Computed values

Within r²SCAN+rVV10, Ca4Te2SeS (space group P2/m) (at 300 K) is found to have a cubic anharmonic force as a percentage of the harmonic force at classical thermal displacements of 18, a % of heat-carrying phonon scattering from 4ph processes of 7 and a percentage contribution of tunneling to thermal conductivity of 2. As measured, Gd2O3 (Ia-3) has a volume of 15.70 Å³/atom (diffraction). Within r2SCAN, hexagonal Gd2O3 (space group P-3m1) is found to have an atomic volume of 14.2 A^3/atom.